At the HSE06 level, MnHfBr$_6$ [R$\bar{3}$] shows a volume of 29.7 Å³/atom.
At the OFR2 level, WIr$_3$ [Pm$\bar{3}$m] shows a volume of 14.4 Å³/atom. In experiments on WIr3 (P63/mmc), the volume is 14.35 Å³/atom (diffraction).
According to PET-OMAD-S (machine-learned potential), Ga$_3$Al$_2$N$_3$As$_2$ [R3m] has a volume of 15.1 Å³/atom.
According to r2SCAN, NaCeS2 [R-3m] has a volume of 24.9 Å³/atom.